SrPtF6 in Fm-3m (+4.5% biaxial strain in the (001) plane) was studied in DSH, where its computed VBM–CBM gap equals 9.27 eV.

MoWN4 in P-6m2 (+3% biaxial strain in the (11-20) plane) was studied in CHGNet 0.3.0 (machine-learned potential), where its E_strain equals 16.80 meV atom⁻¹ and its mean in-plane stress σ_∥ (positive = tensile) equals 9.172 GPa.

TaPd in P4/nmm (+1% uniaxial strain along [100]) was studied in hybrid DFT (HSE06), where its computed VBM–CBM gap equals 0.00 eV.

Within DFT (PBEsol), Ca2Au10AlGa in P-4m2 is found to have an a of 7.037 Å, a lattice parameter c of 5.244 Å, a D_calc of 13.73 g cm⁻³ and a mean nearest-neighbour (NN) spacing of 2.761 Å.

Within DFT (LDA), TiV3Co4Ge4 in Pm is found to have a density of states N(E) averaged over approximately E_F ± 0.4 eV of 0.882 states/eV per atom.

Within DFT (PBEsol), Zr6GeSi in P-6m2 is found to have a 589 nm reflectivity of 55.09 %, a refractive index at 589 nm of 3.280, an imaginary part of the refractive index at 589 nm of 3.301, a refractive index at 193 nm of 1.337 and an imaginary part of the refractive index at 193 nm of 2.785.

CrPt4Ni3 in I4/mmm (-1.2% uniaxial strain along [001]) was studied in DFT (r2SCAN) (remark: doubtful), where its orbital moment of the most magnetic element equals 0.013 Bohr magnetons, its E_strain equals 1.212 meV atom⁻¹ and its uniaxial stress (tension positive) equals -2.350 GPa.

MgZn5Se6 in R3 was studied in MACE-MPA-0 (machine-learned potential), where its polycrystalline shear modulus in the Voigt-Reuss-Hill approximation equals 22.75 GPa, its isotropic Young's modulus in the Voigt–Reuss–Hill (VRH) scheme equals 59.89 GPa, its elastic stiffness constant C11 equals 88.27 GPa, its elastic stiffness constant C12 equals 43.81 GPa, its elastic stiffness constant C13 equals 32.23 GPa and its elastic stiffness constant C33 equals 95.94 GPa.

Within DFT (PBEsol), CsRbK2Pt2Te4 in C2 is found to have a mean atomic volume of 33.9 Å³ per atom.

Within DFT (PBEsol), Ir3Ge in Pm-3m is found to have a lowest optical-branch frequency at the BZ center (negative for an imaginary mode) of 56.03 cm-1.

Within DFT (r2SCAN), MgNi3O4 in Pm-3n is found to have a computed VBM–CBM gap of 0.00 eV.

Within WC, Mg2CdSn2S5 in R3m (remark: doubtful: it includes the strain energy of another functional's geometry) is found to have an E_form of -1.00 eV per atom.

Within r2SCAN+D3(BJ), Ca2UP2O10 in C2/m is found to have a mean atomic volume of 12.6 Å³ per atom.

Y6Au4AlGa in Pmmm was studied in DFT (PBEsol), where its mean atomic volume equals 22.4 Å³ per atom.

Within DFT (LDA), YAg2Si2 in I4/mmm is found to have a density of states N(E) averaged over approximately E_F ± 0.2 eV of 0.215 states/eV per atom.

Within WC, NiAu in R-3m (on the lattice of PdAu) is found to have a magnetization M of 0.27 μ_B/atom.

Hf4FeIr3 in I4/mmm was studied in BLYP+SOC, where its magnetization M equals 0.15 μ_B/atom.

C6H3F3 in C2/c (at 4.5 GPa) was studied in r2SCAN+D3(BJ), where its mean atomic volume equals 8.7 Å³ per atom. Measurements on C6H3F3 (C2/c) at ambient pressure find a volume of 11.65 Å³/atom (233 K, diffraction).

krypton in P63/mmc (-1% uniaxial strain along [1-100]) was studied in rVV10, where its lowest optical-branch frequency at the BZ center (negative for an imaginary mode) equals 24.17 cm-1.

Within ωB97X, Rb2CuCrCl6 in P-3m1 (spins parallel) is found to have a maximum local spin moment of 2.898 Bohr magnetons.

Within rVV10, TaNbI6Br2 in C2 (+0.75% uniaxial strain along [010]) (remark: doubtful) is found to have a hole effective mass (harmonic mean over directions) of 0.759 m_e.

Sn2GeTe3 in C2/c was studied in DFT (PBEsol), where its mean atomic volume equals 29.1 Å³ per atom.

W3Sn in Pm-3n was studied in DFT (r2SCAN), where its bulk modulus B_0 equals 260 GPa.

BaTaP2 in R-3m was studied in r2SCAN+SOC, where its mean atomic volume equals 22.4 Å³ per atom.

Au5In4Bi in P3m1 was studied in DFT (PBEsol), where its mean atomic volume equals 22.8 Å³ per atom.

Ti2Co2Cu2InAl in P-4m2 was studied in DFT (r2SCAN), where its D_calc equals 7.425 g cm⁻³, its mean nearest-neighbour (NN) spacing equals 2.564 Å, its a equals 4.216 Å, its lattice parameter c equals 6.070 Å and its mean distance between the indium site and the 8 closest atoms equals 2.667 Å.

Within DFT (PBEsol), Nb2Cu3 in P4/nmm is found to have a refractive index at 193 nm of 1.229 and an imaginary part of the refractive index at 193 nm of 2.284.

Au2CdSiS3Te in Cm was studied in hybrid DFT (HSE06), where its D_calc equals 6.441 g cm⁻³, its mean nearest-neighbour (NN) spacing equals 2.301 Å, its a equals 8.448 Å, its unit cell dimension b equals 7.958 Å, its lattice parameter c equals 7.135 Å and its angle β between the conventional lattice vectors a and c equals 125.4 °.

Fe4CoNi3 in P4mm was studied in DFT (PBEsol) (remark: doubtful), where its magnetization M equals 1.64 μ_B/atom.

C3Cl3N3 in C2/c (at 2 GPa) was studied in DD-r2SCANH, where its computed direct band gap equals 6.846 eV.

CdHg3S2TeSe in Imm2 (Imm2 order with 50% unlike pairs) was studied in sX-LDA (remark: doubtful: it includes the strain energy of another functional's geometry), where its energy relative to the ordered Amm2 structure equals -6.902 meV atom⁻¹.

Within SevenNet-l3i5 (machine-learned potential), Zr8Mo in I4/mmm (remark: doubtful: it relaxed to a cell whose proportions differ from the given one's by over 8%) is found to have an elastic stiffness constant C11 of 2.71 GPa, an elastic stiffness constant C12 of 188.3 GPa, an elastic stiffness constant C13 of 73.17 GPa, an elastic stiffness constant C33 of 114.9 GPa and an elastic stiffness constant C44 of 25.33 GPa.